| Compound | Space group | Theory | Result | experiment |
|---|---|---|---|---|
| CaNi3Mn4O12 (calcium nickel manganese oxide) | R3 | DFT-r2SCAN | calculated Eg 1.68 eV | - |
| USb2O6 | Cmc21 | r2SCAN+rVV10 | enthalpy of formation -2.25 eV atom⁻¹ | - |
| TiTa3O6 (titanium tantalum oxide) | R-3 | DFT-PBE | average volume per atom 13.3 Å³ per atom | - |
| NaCaYH6 (sodium calcium yttrium hydride) | P-6 | r2SCANh | calculated minimum direct band gap 4.72 eV; mass density 2.58 g/cc; E_compound − E_competing phases -16 meV/atom | - |
| Co9NiH2 (cobalt nickel hydride) | R-3m | DFT-r2SCAN | average volume per atom 9.4 Å³ per atom | - |
| LiNiCuAs (lithium nickel copper arsenide) | P4/nmm | DFT-PBE | enthalpy of formation -0.25 eV atom⁻¹ | - |
| CuAs2P2Br | P-1 | DFT-HSE06 | calculated Eg 1.11 eV | - |
| FeF3 (iron fluoride) | R-3 | r2SCAN+U | largest site-resolved magnetic moment 4.09 μB; volume magnetization μ0M 0.00 T; lowest energy among non-FM spin configurations, referenced to FM -9 meV per magnetic atom | FeF3 (R-3c): saturation magnetisation = 0.004 T (300 K, weak net moment of antiferromagnet); FeF3 (pyrochlore, Fd-3m): ordered moment = 3.32 μB (for Fe, neutron diffraction) |
| Al5CrO10H2 | P1 | r2SCAN+U | enthalpy of formation -2.86 eV atom⁻¹ | - |
| Rb-Au compound RbAu5 | P6/mmm | DFT-r2SCAN | average volume per atom 22.0 Å³ per atom | volume = 21.30 Å³/atom (diffraction) |
| AlHfTaO6 (aluminum hafnium tantalum oxide) | P42nm | DFT-PBE | average volume per atom 11.3 Å³ per atom | - |
| LuOF | Pnma | DFT-HSE06 | calculated minimum direct band gap 7.54 eV; mass density 9.79 g/cc; E_compound − E_competing phases 82 meV/atom | - |
| CuBr | R3m | PBE+D3 | net spin moment 0.00 μB/atom | - |
| Al5CrO6(OH)6 | P21/m | r2SCAN+U | average volume per atom 7.5 Å³ per atom | - |
| Ca3Zn | Cmcm | DFT-r2SCAN | calculated Eg 0.00 eV | - |
| Tl4BrCl3 | Im-3m | a fit to the RPA's screening (on r2SCAN's bands) | screening parameter 1.21 Å⁻¹ | - |
| SrRh3O6 (strontium rhodium oxide) | P-31m | DFT-r2SCAN | calculated Eg 0.00 eV | - |
| Hg2As3Br | C2/c | DFT-HSE06 | calculated minimum direct band gap 1.83 eV | - |
| Ba2CdWO6 (barium cadmium tungsten oxide) | I4/m | PBEsol, harmonic | lowest zone-centre optic phonon wavenumber calculated with PBEsol (negative when imaginary) 38 1/cm; GGA-PBEsol frequency of the top Gamma-point phonon excluding the LO shift 814 1/cm; lowest cell-doubling zone-boundary phonon frequency from PBEsol (imaginary frequencies given as negative) 48 1/cm; most negative phonon frequency (PBEsol, 0 if no imaginary modes) 0 1/cm; maximum lattice vibrational frequency at the PBEsol level 814 1/cm; centroid of the PBEsol phonon density of states 278 1/cm | Ba2CdWO6 (Fm-3m): highest zone-centre phonon = 845 cm⁻¹ (powder, Raman) |
| CoMnS2 (cobalt manganese sulfide) | Pmc21 | r2SCAN+rVV10 | largest site-resolved magnetic moment 4.06 μB; volume magnetization μ0M 0.30 T; lowest energy among non-FM spin configurations, referenced to FM -238 meV per magnetic atom | - |
| Sr2Br3 (strontium bromide) | P63mc | HSEsol | calculated minimum direct band gap 1.27 eV; mass density 4.29 g/cc; E_compound − E_competing phases 26 meV/atom | - |
| Mn2Ba2As2O | P-4m2 | DFT-r2SCAN | average volume per atom 24.0 Å³ per atom | - |
| Gd-Mg-Au compound Gd3Mg2Au5 | R-3m | DFT-PBE | enthalpy of formation -0.77 eV atom⁻¹ | - |
| AlNaSiC2 | P3m1 | DFT-HSE06 | net spin moment 0.00 μB/atom | - |